## V3S [P42/nbc]
DFT (r2SCAN) results
ZPE-induced relative change in equilibrium volume: 0.53 % of volume
300 K volume: 12.56 A^3/atom
ρ(300 K): 6.11 g/cm3
static bulk modulus: 213 GPa
bulk modulus at 0 K: 208 GPa
bulk modulus at 300 K: 205 GPa
experiment: V3S (I-42m): volume = 12.86 Å³/atom (diffraction)